First-principles data

crystal & space group & system & observed & method & bulk modulus K [GPa] \\
\hline
orthorhombic PbGe$_3$O$_8$ & Immm & - & - & PET-OMAD-S (machine-learned potential) & 190 \\
WC-type molybdenum monocarbide & - & - & - & PBEsol & 373 \\
tetragonal ordered Sn$_{0.375}$Si$_{0.625}$ & P$\bar{4}$m2 & - & - & GFN1-xTB (tight binding) & 72 \\
tetragonal W$_2$TaTi & P4mm & - & - & PBEsol & 220 \\
gamma-titanium aluminide & P4/mmm & under 2 GPa & TiAl (γ, P4/mmm) at ambient pressure: bulk modulus 111 GPa & PBEsol & 128 \\
tetragonal Au$_2$Sc & I4/mmm & - & - & CHGNet 0.3.0 (machine-learned potential) & 91 \\
rock-salt tin telluride & Fm$\bar{3}$m & - & bulk modulus 44.7 GPa (cubic, single crystal, 150 K, from single-crystal elastic constants) & PBEsol & 47 \\
cubic ordered Cs$_{0.25}$Rb$_{0.75}$Br & Pm$\bar{3}$m & - & - & PET-OMAD-S (machine-learned potential) & 14 \\
tetragonal AlRu$_2$Si & P4/mmm & - & - & PBEsol & 256 \\
cubic beryllium tungstate & F$\bar{4}$3m & - & - & PBEsol & 87 \\
hexagonal SnCu$_2$In & P$\bar{6}$m2 & - & - & PBEsol & 92 \\
rock-salt PbSe & Fm-3m & at 2 GPa & PbSe (Fm-3m) at ambient pressure: bulk modulus 54.1 GPa & PBEsol & 62 \\
hexagonal IrLi & P$\bar{6}$m2 & - & - & PBEsol & 158 \\
InGa2AlP4 & P-4m2 & - & - & PET-OMAD-S (machine-learned potential) & 75 \\
BeZnS2 & P-4m2 & - & - & PET-OMat-S (machine-learned potential) & 80 \\
cubic MoTi & Pm$\bar{3}$m & - & - & PBEsol & 186 \\